First-principles data

Within PBE, hexagonal close-packed osmium (-2% [11-20] uniaxial strain) is found to have a density of states N(E) averaged over approximately E_F ± 0.2 eV of 0.574 states/eV per atom and a Fermi velocity averaged over the Fermi surface of 8.031 10⁵ m/s. In1 O4 Sc1 Zn1 (R3m) was studied in AM05, where its hole effective mass (harmonic mean over directions) equals 1.922 m_e. Within rev-vdW-DF2, Sn4C3Ge (P3m1) (+1.5% uniaxial strain along [0001], other dimensions held) is found to have a computed energy band gap of 0.0 eV. Within PET-OMat-S (machine-learned potential), Cu2 Ti1 W1 (P4/mmm) is found to have a G_VRH of 58.60 GPa, a Hill-averaged Young's modulus of 157.4 GPa, an elastic modulus C11 of 227.9 GPa, an elastic modulus C12 of 147.1 GPa, an elastic modulus C13 of 134.0 GPa and an elastic modulus C33 of 223.9 GPa. Within PET-OMat-S (machine-learned potential), Ir2 Ni1 Si4 Ta1 (Pm) is found to have an enthalpy of formation of -0.3 eV per atom. cubic barium zirconium oxide (initial symmetry P4mm) was studied in PBEsol, where its ρ equals 6.240 g cm⁻³, its average nearest-neighbor distance equals 2.269 Å, its lattice parameter a equals 4.191 Å and its d_min(Zr–any atom) equals 2.095 Å. In experiments on it, the density is 6.26 g/cm³ (cubic, theoretical density) and a = 4.193 Å (cubic perovskite). RbAsF6 (rubidium hexafluoroarsenate(V)) (R-3) (external pressure of 3 GPa) was studied in PBE, where its atomic volume equals 15 Å³ per atom. CsCl-type caesium iodide (Pm-3m) (external pressure of 1.5 GPa) was studied in PET-OMat-S (machine-learned potential), where its atomic volume equals 45 Å³ per atom. Measurements on CsI (Pm-3m) at ambient pressure find a volume of 47.62 Å³/atom (diffraction). Within GFN1-xTB (tight binding), Mo1 Nb1 S8 W2 (P3m1) is found to have a density of states N(E) averaged over approximately E_F ± 0.4 eV of 0.252 states/eV per atom. zinc-blende GaAs (F-43m) was studied in LDA (remark: without LO-TO splitting), where its ω_max(Γ) equals 274 1/cm. Measurements on it find a highest zone-centre phonon of 268.2 cm⁻¹ (far-infrared ellipsometry). Ga4TeSeS2 (P3m1) was studied in r2SCAN+D3(BJ), where its average electron effective mass equals 0.19 m_e. Within HSE06@PBE, Zn2SSe (P3m1) is found to have a computed energy band gap of 2.6 eV. ZnTiO3 (zinc metatitanate) (R-3) (constrained to the CdTiO3 lattice) was studied in HSE06, where its computed minimum direct energy gap equals 4.768 eV. As measured, unstrained ZnTiO3 (R-3) has a band gap of 3.1 eV. ordered In0.375Ga0.625Te0.125Se0.875 (Cm) was studied in PBE+D3 (remark: doubtful: it includes the strain energy of another functional's geometry), where its enthalpy of formation equals -0.5 eV per atom. Within PBEsol, an atomically thin sheet of As2Se3 (diarsenic triselenide) is found to have an E_vac − E_CBM of 3.8 eV. Within SevenNet-0 (machine-learned potential), Al1 Co2 Nb1 (P4/mmm) is found to have an elastic modulus C44 of 46.89 GPa, a ν_VRH of 0.405, a polycrystalline P-wave velocity of 6.140 km s⁻¹, a v_t (polycrystal) of 2.458 km s⁻¹ and a Debye temperature from elastic wave velocities of 351.5 K. An atomically thin sheet of Pt1 S1 Se1 (strained +1% along both in-plane axes) was studied in LDA+SOC (remark: doubtful), where its E_vac − E_CBM equals 5.1 eV. La2TaNbO8 (P2) (-1% uniaxial strain along [001]) was studied in MACE-MPA-0+D3(BJ) (machine-learned potential), where its atomic volume equals 14 Å³ per atom. ZrSi2O6 (C2) was studied in HSE06, where its computed energy band gap equals 6.9 eV. Within PET-OMat-S (machine-learned potential), Si6 V1 W2 (C2/m) is found to have a G_VRH of 150.2 GPa, a Hill-averaged Young's modulus of 359.8 GPa, a ν_VRH of 0.198, a polycrystalline P-wave velocity of 7.030 km s⁻¹, a v_t (polycrystal) of 4.316 km s⁻¹ and a Debye temperature from elastic wave velocities of 596.6 K. Within PBEsol, WSiC2 (P3m1) (-0.75% biaxial strain in the (0001) plane) is found to have a density of states N(E) averaged over approximately E_F ± 0.4 eV of 0.335 states/eV per atom, a ΔE vs. the undeformed cell of 1.963 meV atom⁻¹ and a direction-averaged in-plane stress σ_ip (positive for tension) of -3.568 GPa. wurtzite SiGe (P63mc) (+1% uniaxial strain along [1-100]) was studied in PET-MAD-S 1.6 (machine-learned potential), where its atomic volume equals 22 Å³ per atom. MgCdSSe (Pmm2) was studied in PBE, where its G_VRH equals 16.92 GPa, its Hill-averaged Young's modulus equals 45.59 GPa, its ν_VRH equals 0.347, its polycrystalline P-wave velocity equals 4.301 km s⁻¹ and its v_t (polycrystal) equals 2.082 km s⁻¹. As1 Ga2 In1 Sb2 (P3m1) was studied in PET-MAD-S 1.6 (machine-learned potential), where its atomic volume equals 29 Å³ per atom.